DFT results

| Formula | Symmetry | System | Method | Result | experiment |
|---|---|---|---|---|---|
| Sc5Al3N8 | P-6m2 | - | r2SCAN meta-GGA | mh* (harmonic average over directions) 0.406 mₑ | - |
| ZrSiC2 | P3m1, #156 | +1% [1-100] uniaxial strain | GGA-PBE | mean transverse strain ε_trans -0.235 % | - |
| Ti2NbCN2 | Amm2, #38 | (100)-plane biaxial strain: +0.5% | r2SCAN meta-GGA | lattice parameter a 4.325 Å; b-axis lattice constant 4.351 Å; lattice parameter c 13.05 Å; ρ 6.186 g/cm3; mean nearest-neighbor separation 2.144 Å; minimum distance from C to its nearest neighbors 2.139 Å | - |
| cubic perovskite SrFeO3 | Pm-3m | - | GGA-PBEsol | near-Fermi-level density of states (DOS, window half-width ≈ 0.2 eV) 0.230 states/eV per atom; spin polarisation near the Fermi level -29.68 %; largest single-site spin moment (m_max) 2.720 μB | ordered moment = 2.96 μB (for Fe, at 2 K, by neutron diffraction, on a single crystal) |
| In2GaAlO6 | R3, #146 | uniaxial [0001] strain of +3%, laterally clamped | GGA-PBE | mean nearest-neighbor separation 1.985 Å; minimum distance from O to its nearest neighbors 1.913 Å; maximum distance from O to its first-shell neighbors 2.291 Å | - |
| LiFeNbO4 | Imma, #74 | - | GGA-PBE | enthalpy of formation -2.06 eV/atom | - |
| B20 RuSi | - | - | GLLB-SC | calculated band gap 0.29 eV | band gap = 0.31 eV (activated resistivity) |
| In4GaAlN6 | Cm, #8 | - | HSE06 hybrid DFT | calculated band gap 1.71 eV | - |